LDA gives CuC2N3 (space group Cmcm) (remark: doubtful: it relaxed to a cell whose proportions differ from the given one's by over 8%) a softest optical mode frequency at q = 0 (negative if unstable) of 11.77 1/cm.
r2SCAN predicts that Ir2NiAu2 (space group R-3m) has a softest optical mode frequency at q = 0 (negative if unstable) of 47.14 1/cm.
HSE06+D3(BJ) predicts that In3GaSe3S (space group R3m) (at 2 GPa) has a softest optical mode frequency at q = 0 (negative if unstable) of 28.56 1/cm.
r2SCAN predicts that KMg4Sb3 (space group P4/mmm) has a softest optical mode frequency at q = 0 (negative if unstable) of 42.12 1/cm.
SevenNet-0 (machine-learned potential) gives rhombohedral Ba2BiSbO6 (with the lattice vectors of Sr2BiSbO6) a softest optical mode frequency at q = 0 (negative if unstable) of 59.30 1/cm.
PBEsol gives LaTeF (space group P63/mmc) a softest optical mode frequency at q = 0 (negative if unstable) of 76.72 1/cm.
r2SCAN gives KCoTe2 (space group R3m) a softest optical mode frequency at q = 0 (negative if unstable) of 89.44 1/cm.
PET-OMat-S (machine-learned potential) predicts that WCoPt (space group Imm2) (+2% uniaxial strain along [010], other dimensions held) has a softest optical mode frequency at q = 0 (negative if unstable) of 105.5 1/cm.
r2SCAN gives MgZnCd2Te4 (space group Cm) a softest optical mode frequency at q = 0 (negative if unstable) of 31.51 1/cm, a mean high-frequency relative permittivity of 6.854 and a directionally averaged long-wavelength refractive index of 2.618.
PET-OMat-S (machine-learned potential) predicts that orthorhombic ruthenium diboride (+2.25% [001]/[100] shear strain) has a softest optical mode frequency at q = 0 (negative if unstable) of 166.2 1/cm.
r2SCAN gives CaMg2Bi2 (space group P-3m1) (at 2 GPa) a softest optical mode frequency at q = 0 (negative if unstable) of 62.54 1/cm, a κl,avg (300 K) of 6.533 W m⁻¹ K⁻¹, a lattice thermal conductivity perpendicular to the c axis at room temperature of 6.441 W m⁻¹ K⁻¹, a phonon thermal conductivity along the c-axis at room temperature of 6.717 W m⁻¹ K⁻¹ and an average lattice thermal conductivity of the isotopically pure crystal at room temperature of 6.569 W m⁻¹ K⁻¹. When CaMg2Bi2 (P-3m1) at ambient pressure is measured, the thermal conductivity is 2.91 W/(m K) (polycrystal, 295 K, less the electrons' part, measured total less Wiedemann-Franz electronic part). When CaMg2Bi2 (P-3m1) at ambient pressure is measured, the thermal conductivity is 2.9 W/(m K) (polycrystal, 302 K, less the electrons' part).
PET-OMat-S (machine-learned potential) predicts that TiNbGaC (space group P-6m2) has a softest optical mode frequency at q = 0 (negative if unstable) of 84.76 1/cm.